Heusler Ni2HfAl in Fm-3m, no. 225 by MACE-MPA-0 (a learned potential that was trained on PBE), at its own relaxed structure and not DFT's -> formation energy -0.63 eV/atom [experiment: formation enthalpy = -232.8 kJ/mol (high-temperature direct synthesis calorimetry)]
Gd4GaSbS9 in Aea2, no. 41 by revPBE+D3 -> formation energy -1.72 eV/atom
Na2Ga2GeS6 in Fdd2, no. 43 by revPBE -> formation energy -0.80 eV/atom
Pb3Bi(PO4)3 in Cc, no. 9 by r²SCAN, corrected for spin-orbit coupling -> formation energy -1.99 eV/atom
Na6Si3OS8 in P2_1/c, no. 14 by r²SCAN+rVV10 -> formation energy -1.38 eV/atom
CsSbS2 in P21/c by r²SCANh -> formation energy -0.88 eV/atom
MoBr3 (molybdenum tribromide) in Pmmn, no. 59 by PBE+U -> formation energy -0.76 eV/atom [experiment: MoBr3 (phase not stated): formation enthalpy = -283.7 kJ/mol (298.15 K, equilibrium measurements)]
NbCo3 in P6_3mc, no. 186 by revTPSS -> formation energy -0.11 eV/atom [experiment: NbCo3 (phase not stated): formation enthalpy = -14.1 kcal/mol (298 K)]
n = 2 Ruddlesden–Popper Sr3Ti2O7 by r²SCAN+rVV10 -> formation energy -3.47 eV/atom
rock-salt iron(II) oxide by vdW-DF-cx -> formation energy -0.98 eV/atom [experiment: formation enthalpy = -272 kJ/mol, or -1.41 eV/atom (powder, tabulated thermochemical value)]
beta-selenium tetrachloride by vdW-DF-cx -> formation energy -0.52 eV/atom [experiment: formation enthalpy = -188.3 kJ/mol (298 K)]
AlB2-type vanadium diboride by r²SCAN -> formation energy -0.78 eV/atom [experiment: formation enthalpy = -203.76 kJ/mol (298 K)]